Crystal & Symmetry & System & Functional & Result & measured \\
\hline
tetragonal Cl1 Cs1 F1 & I4/mmm & - & DFT-r2SCAN & electronic permittivity by r2SCAN 2.69 & - \\
tetragonal La1 Lu1 O2 Te1 & P4/nmm & - & r2SCAN+rVV10 & net moment 0.00 μB per atom & - \\
Ca2YAg3Pb3 & P-6m2 & - & DFT-PBEsol & lowest plasma frequency of any direction 3.17 eV; highest plasma frequency of any direction 4.06 eV; root-mean-square Fermi velocity 5.60 10⁵ m/s; resistivity times mean free path 24.8 10⁻¹⁶ Ω m²; resistivity times mean free path, along the best axis 18.2 10⁻¹⁶ Ω m²; resistivity times mean free path, along the worst axis 30.4 10⁻¹⁶ Ω m² & - \\
trigonal lithium aluminum selenide & P3m1 & - & DFT-PBE & density 3.17 g/cm³; energy above competing phases 147 meV/atom; cohesive energy 3.52 eV/atom & - \\
trigonal S1 Se1 Zr1 & P3m1 & - & r2SCAN+D4 & calculated band gap 0.96 eV & S1 Se1 Zr1 (alloy, P-3m1): band gap 1.32 eV (optical absorption) \\
orthorhombic I1 O2 Ta1 & Cmcm & - & r2SCAN+rVV10 & density 7.41 g/cm³; energy above competing phases -22 meV/atom; cohesive energy 6.25 eV/atom & - \\
orthorhombic Nb1 O6 Ti1 Y1 & P2₁2₁2₁ & - & DFT-r2SCAN & static permittivity 51.2 & Nb1 O6 Ti1 Y1 (euxenite, Pbcn): static permittivity 19 (ceramic, at microwave frequency) \\
monoclinic As3 Rh1 Si3 & Cm & element: Si & a learned potential, harmonic, on a structure that the potential relaxed and DFT didn't & lowest optical phonon at Γ (negative if imaginary) by a learned potential 147 cm⁻¹; highest phonon at Γ without the LO shift by a learned potential 464 cm⁻¹; lowest phonon among the waves that double the cell (negative if imaginary) by a learned potential 93 cm⁻¹; most imaginary phonon (negative, or 0 if there is none) by a learned potential 0 cm⁻¹; top of the phonon spectrum by a learned potential 475 cm⁻¹; mean phonon frequency by a learned potential 263 cm⁻¹ & - \\